According to DFT (PBEsol), CrFePt2 (Pmmm) (remark: doubtful: it includes the strain energy of another functional's geometry) has an energy of formation of -0.21 eV per atom.

At the DFT (PBE) level, CrMoC2 (P-3m1) shows a density of states within about 0.2 eV of the Fermi level of 0.444 states/eV per atom and a mean Fermi velocity of 3.001 10⁵ m/s.

At the DFT (PBEsol) level, rhombohedral bismuth ferrite (+2% uniaxial strain parallel to [0001]) (remark: not the ground state) shows a density of states within about 0.2 eV of the Fermi level of 0.616 states/eV per atom, a spin polarisation near the Fermi level of -62.89 % and a largest spin moment on one atom of 2.853 μB. Experiment gives BiFeO3 (R3c) an ordered moment of 3.9 μB (for Fe, give or take 0.2, including the spin that spreads onto neighbouring oxygen, at 5 K, by inelastic neutron scattering, on a single crystal).

According to DFT (PBE), HfNb4N5 (I4/m) (+4.5% shear strain between [001] and [100]) has a calculated band gap of 0.00 eV.

At the r2SCAN meta-GGA level, Ga4P2AsSb (Cm) (remark: doubtful: it includes the strain energy of another functional's geometry) shows an energy of formation of -0.39 eV per atom.

According to DFT-LDA, Na2Si2Se5 (Cmcm) (-2.25% (100) biaxial strain, out-of-plane dimension fixed) has a calculated smallest direct gap of 2.260 eV.

At the EAM (force field) level, Ni3Pd2Co (C2) (-2% uniaxial strain parallel to [001]) shows a volume of 12.5 Å³ per atom.

According to DFT (PBEsol), B3 beryllium selenide has a volume of 16.9 Å³ per atom.

According to DFT (PBE), Pb5Sn2Si (R3m) has a calculated band gap of 0.00 eV.

At the DFT (PBEsol) level, ZnSiN2 (zinc silicon nitride) (R3m) shows a lattice constant a of 3.058 Å, a lattice constant c of 15.49 Å, a density of 4.822 g/cm³, a mean distance to the nearest neighbour of 1.779 Å, a shortest distance from N to its first shell of neighbours of 1.654 Å and a longest distance from N to its first shell of neighbours of 2.093 Å.

According to PBE+D3(BJ), TiWS2Te2 (P-6m2) has a volume of 20.8 Å³ per atom.

According to DFT (PBEsol), Al2Zn3Ge3N8 (Cmm2) ((001) plane strained biaxially by +0.75%) has a volume of 11.3 Å³ per atom.

According to AM05, half-Heusler SnNiTh has a bulk modulus of 108 GPa.

According to DFT (PBEsol), ZnAuMn6N2 (P4/mmm) has a density of states within about 0.2 eV of the Fermi level of 0.747 states/eV per atom, a spin polarisation near the Fermi level of -10.52 % and a largest spin moment on one atom of 2.791 μB.

According to HSE06 hybrid DFT, ScAlN2 (P3m1) has a calculated smallest direct gap of 4.452 eV.

At the GLLB-SC level, monoclinic indium germanate (at a pressure of 3 GPa) shows a calculated band gap of 4.48 eV. Experiment gives In2Ge2O7 (C2/m) at ambient pressure a band gap of 4.43 eV.

According to DFT (PBEsol), Ti2SrPbO6 (P4/mmm) has an energy of formation of -2.79 eV per atom.

At the PET-OMat-S (machine-learned potential) level, ordered Sn0.5Ge0.3Si0.2 (Cm) shows a shear modulus (Hill average) of 30.74 GPa and a Young's modulus (Hill average) of 75.56 GPa.

At the r2SCAN meta-GGA level, ordered InP0.6As0.4 (Cm) shows a shortest distance from As to its first shell of neighbours of 2.627 Å and a longest distance from As to its first shell of neighbours of 2.639 Å.

At the SevenNet-0 (machine-learned potential) level, MoTi2N3 (P-3m1) shows an energy of formation of -1.26 eV per atom.

According to revPBE, PbGaTa6 (Pm-3) (remark: doubtful: it includes the strain energy of another functional's geometry) has an energy of formation of 0.15 eV per atom.

According to MS2, a two-dimensional crystal of FeCl2 (ferrous chloride) has a density of states within about 0.2 eV of the Fermi level of 0.764 states/eV per atom, a spin polarisation near the Fermi level of -100 % and a largest spin moment on one atom of 3.505 μB.

According to DFT (PBEsol), SiGeN2O (P2_1) ((100) plane strained biaxially by -1%) has a volume of 12.7 Å³ per atom.

According to PW91, InAgGe2O6 (R-3) has a calculated smallest direct gap of 1.153 eV.

At the MACE-MPA-0 (machine-learned potential) level, GaAs (gallium arsenide) ((110) plane strained biaxially by -1.5%) shows a volume of 23.2 Å³ per atom. In the lab, unstrained GaAs (F-43m) shows a volume of 22.59 Å³/atom (diffraction).

At the DFT-LDA level, Ni6Ge2P (P-62m) shows a volume of 11.0 Å³ per atom.

According to PBE0@PBE, GaAlN2 (P4/mmm) has a calculated smallest direct gap of 4.166 eV.

According to PET-OMAD-S (machine-learned potential), HfTiCN (Cm) (-0.75% uniaxial strain parallel to [010]) has an energy relative to the unstrained cell of 0.759 meV/atom and a uniaxial stress, positive in tension of -3.052 GPa.

According to r2SCAN meta-GGA, TlSe-type thallium indium ditelluride has a volume of 34.1 Å³ per atom. Measurements on it find a volume of 32.28 Å³/atom (diffraction).

At the HSE06+D3(BJ)-ATM level, CuAlO2 (P6_3/mmc) (lattice parameters set to ScCuO2 values) shows a calculated band gap of 2.43 eV.

At the optB88-vdW level, SnHfO4 (P-3m1) shows a mean electron mass of 0.43 electron masses.

According to DFT (PBE), Mn3SeO6 (R3) (lattice parameters set to Mn3WO6 values) has a net moment of 0.70 μB per atom.